First-principles data

Q: What does SevenNet-l3i5 (machine-learned potential) give for cubic SrVO3 (space group Pm-3m) (12 GPa)?
A: The longitudinal speed of sound in a polycrystal is 7.728 km/s, the transverse speed of sound in a polycrystal is 3.133 km/s and the elastic Debye temperature is 472.8 K.

Q: What does PET-OMAD-S (machine-learned potential) give for NaSbF6 (space group Fm-3m)?
A: The volume is 18.8 Å³ per atom.
When NaSbF6 (Fm-3m) is measured, the volume is 17.13 Å³/atom (diffraction).

Q: What does DFT (PBEsol) give for AlCu (space group Pm-3m)?
A: The lattice constant a is 2.952 Å, the density is 5.844 g/cm³ and the mean distance to the nearest neighbour is 2.556 Å.
Measurements on AlCu (body-centered orthorhombic) find a density of 5.13 g/cm³.

Q: What does DFT (PBE) give for hexagonal close-packed V?
A: The density is 6.079 g/cm³, the mean distance to the nearest neighbour is 2.620 Å, the lattice constant a is 2.620 Å, the lattice constant c is 4.681 Å and the mean distance from the V site to its 12 nearest neighbours is 2.703 Å.
Measurements on V (Im-3m) find a density of 6 g/cm³ (298 K).

Q: What does r2SCAN meta-GGA give for La5Pb3 (space group P63/mcm)?
A: The volume is 35.5 Å³ per atom.

Task: estimate the HSE06 hybrid DFT result for CdZnO2 (space group P3m1) (biaxially strained by +2.25% in the (0001) plane, cell otherwise fixed).
Answer: calculated band gap 1.45 eV

Task: estimate the DFT (PBEsol) result for HfRh3 (space group Pm-3m) (15 GPa).
Answer: lowest optical phonon at the zone centre (negative if imaginary) 154.8 cm⁻¹

Q: What does DFT (PBE) give for NbP (space group P6_3/mmc) (initial structure: NiAs type)?
A: The density is 6.450 g/cm³, the mean distance to the nearest neighbour is 2.545 Å, the lattice constant a is 3.311 Å, the lattice constant c is 6.720 Å and the shortest distance from Nb to another atom is 2.545 Å.
Experimentally, NbP (tetragonal, I41md) has a density of 6.5 g/cm³ (298 K).